Calculated properties

r2SCAN meta-GGA run on ScTaPd2Ga2 (Pmc2_1) finished: electronic density of states near the Fermi level (within about 0.4 eV) = 0.630 states/eV per atom
vdW-DF-C09 run on GaIn2P3 (Cmcm) finished: electronic density of states near the Fermi level (within about 0.4 eV) = 0.413 states/eV per atom
r2SCAN meta-GGA run on Ir2NiCuAl8 (C222) finished: electronic density of states near the Fermi level (within about 0.4 eV) = 0.395 states/eV per atom
DFT (PBE) run on CrSb2 (Fdd2) finished: electronic density of states near the Fermi level (within about 0.4 eV) = 0.324 states/eV per atom, maximum local spin moment = 2.630 μ_B; vs experimental value: CrSb2 (orthorhombic marcasite, Pnnm): ordered moment 1.9 μB (for Cr, neutron diffraction)
DFT (PBE) run on BeAu4S6 (R-3m) finished: electronic density of states near the Fermi level (within about 0.4 eV) = 0.328 states/eV per atom
DFT (PBEsol) run on TaWMo2Si8 (Pmmm), biaxially strained by -0.75% in the (100) plane finished: electronic density of states near the Fermi level (within about 0.4 eV) = 0.216 states/eV per atom, strain energy per atom = 2.016 meV per atom, mean in-plane stress σ_∥ (positive = tensile) = -3.232 GPa
DFT (PBE) run on CSi3 (P2_1/m) finished: electronic density of states near the Fermi level (within about 0.4 eV) = 0.209 states/eV per atom
r2SCAN meta-GGA run on Fe7CoMnNi5 (P4mm) finished: electronic density of states near the Fermi level (within about 0.4 eV) = 0.651 states/eV per atom, DOS spin polarization near E_F = -41.11 %, maximum local spin moment = 2.936 μ_B
DFT (PBEsol) run on TaSi5C6 (P3m1), biaxially strained by -2.4% in the (11-20) plane finished: electronic density of states near the Fermi level (within about 0.4 eV) = 0.177 states/eV per atom, strain energy per atom = 20.69 meV per atom, mean in-plane stress σ_∥ (positive = tensile) = -12.79 GPa
DFT (PBEsol) run on MnPd2 (Pnma) finished: electronic density of states near the Fermi level (within about 0.4 eV) = 0.556 states/eV per atom, maximum local spin moment = 3.738 μ_B; vs experimental value: ordered moment 4 μB (orthorhombic, powder, for Mn, sample with 32 at% Mn, neutron diffraction)
r2SCAN meta-GGA run on CoNiSi4 (C2/m) finished: electronic density of states near the Fermi level (within about 0.4 eV) = 0.167 states/eV per atom
DFT (PBE) run on SrRuO3 (Pnma), +2.4% biaxial strain in the (100) plane, other dimensions held (remark: doubtful) finished: electronic density of states near the Fermi level (within about 0.4 eV) = 0.879 states/eV per atom